DFT results

## Sr5PbTe6 (space group P-31m)
DFT-r2SCAN results
lattice constant a: 8.064 Å
lattice constant c: 8.056 Å
density: 5.163 g/cm³
mean distance to the nearest neighbour: 3.352 Å

## ordered GaP0.25As0.25Sb0.5 (space group Cm)
DFT-r2SCAN results
lattice constant a: 13.75 Å
lattice constant b: 4.137 Å
lattice constant c: 7.168 Å
density: 5.197 g/cm³
mean distance to the nearest neighbour: 2.462 Å
β of the conventional cell: 100.0 °

## LaIr2GeSi (space group I4mm)
DFT-r2SCAN results
lattice constant a: 4.159 Å
lattice constant c: 10.51 Å
density: 11.41 g/cm³
mean distance to the nearest neighbour: 2.575 Å

## Ti2AlN MAX phase, (11-20) biaxial strain, ε = +1.5%
DFT-r2SCAN results
lattice constant a: 3.010 Å
lattice constant c: 13.82 Å
density: 4.236 g/cm³
mean distance to the nearest neighbour: 2.278 Å
shortest distance from Al to its first shell of neighbours: 2.858 Å
longest distance from Al to its first shell of neighbours: 3.010 Å
experimental value: unstrained Ti2AlN (H phase, P63/mmc): density 4.31 g/cm³ (298 K, from X-ray lattice parameters); unstrained Ti2AlN (P63/mmc): a = 2.999, c = 13.65 Å